Calculated properties

At the DFT (PBEsol) level, tetragonal Nb3P (I-42m) (under 10 GPa pressure) (remark: doubtful: the average over energy may be far from the value at the Fermi level itself, and can even change the other way) shows a density of states within about 0.4 eV of the Fermi energy of 0.813 states/eV per atom. At the DFT (PBEsol) level, hexagonal C2HfSi (P6_3mc) (under 7.5 GPa pressure) shows an a of 3.301 Å, a unit-cell edge length c of 10.57 Å, a theoretical density of 7.676 g/cm³, a mean distance to the closest neighbouring atom of 1.921 Å, a min. Si–1NN distance of 1.832 Å and a maximum first-shell bond length around silicon of 1.970 Å. According to PW91, an ultrathin sheet of PbSe (lead selenide) has an electron band mass of 0.12 m₀. Measurements on SiO2 (P3121) find a volume of 12.58 Å³/atom (diffraction). According to DFT (PBEsol), hexagonal SiO2 (silica) (P6_322) has a mean atomic volume of 16 Å^3/atom. According to DFT (PBE), rhombohedral MgO5Zn4 (R-3m) (remark: doubtful) has a static dielectric constant of 24. At the DFT-LDA level, cubic MnAl (manganese aluminum) (Pm-3m) (remark: not the ground state) shows a net magnetization of 0.0 μB/atom. At the MACE-MPA-0 (machine-learned potential) level, monoclinic Cd5S2Te8Zn5 (Cm) (+2% biaxial strain parallel to (100)) shows a strain energy per atom of 5.922 meV per atom and an average in-plane stress (tensile positive) of 1.485 GPa. According to PET-OMat-S (machine-learned potential), monoclinic Cu3SSe3Zn (Pm) has an E_f of -0.3 eV per atom. At the LAK level, rhombohedral Au3Co3Sn2 (R3m) (under 6 GPa pressure) shows a density of states within about 0.2 eV of the Fermi energy of 0.447 states/eV per atom, a spin polarisation in the vicinity of the Fermi level of -34.50 % and a maximum site-projected spin moment of 2.107 μ_B. In experiments on BaO (NaCl type, Fm-3m) at ambient pressure, the smallest direct gap is 3.98 eV (single crystal, 2 K, direct gap at X point). According to PBE0@PBE, rocksalt barium oxide (under 4 GPa pressure) has a calculated direct band gap of 4.139 eV. At the DFT (PBE) level, tetragonal O6PbRu2Sr (P4mm) (in the PbSrSn2O6 lattice) shows a net magnetization of 0.4 μB/atom. At the DFT (PBE) level, tetragonal Ge3Si (P-4m2) (strained +4.5% in shear between [100] and [001]) (remark: without LO-TO splitting) shows a top zone-centre optical mode of 386 cm⁻¹. When SiC (3C, F-43m) at ambient pressure is measured, the smallest direct gap is 6.0 eV (298 K). According to PBE0@PBE, 14H-silicon carbide (P3m1) (under 2.5 GPa pressure) has a calculated direct band gap of 4.621 eV. At the MACE-MPA-0 (machine-learned potential) level, In2AlN2As (Imm2) shows an E_f of -0.3 eV per atom. At the r2SCAN meta-GGA level, In2Ga3P4As (Imm2) (+1.6% biaxial strain in the (010) plane) shows an electron band mass of 0.07 m₀. At the HSE06 hybrid DFT level, a sheet of In2Ga2SSe3 shows a calculated direct band gap of 2.475 eV. At the MACE-MPA-0 (machine-learned potential) level, PtCuIn (F-43m) shows an incompressibility of 104 GPa. At the DFT (PBEsol) level, NaCrNbS4 (P2/m) shows a calculated energy gap of 0.0 eV. According to DFT (PBEsol), monoclinic HfSe3SnTe (Cm) has a density of states within about 0.2 eV of the Fermi energy of 0.293 states/eV per atom. At the DFT (PBE) level, tetragonal Hf2LiO6Sb (I-42m) (under 2 GPa pressure) shows an electron band mass of 0.48 m₀. At the r2SCAN meta-GGA level, cubic perovskite potassium lead tribromide shows an electron band mass of 0.22 m₀. At the HSE06 hybrid DFT level, trigonal Cu2InO4Sc (P-3m1) (ε_biax = +2% in the (0001) plane, all other strains zero) shows a calculated direct band gap of 2.918 eV. According to r2SCAN meta-GGA, monoclinic MoNb4W3 (Pm) (-4.5% biaxial strain parallel to (001)) has a mean atomic volume of 16 Å^3/atom. According to DFT-LDA, SnMo3Se2Te6 (Imm2) (remark: doubtful: it includes the strain energy of another functional's geometry) has an E_f of -0.2 eV per atom.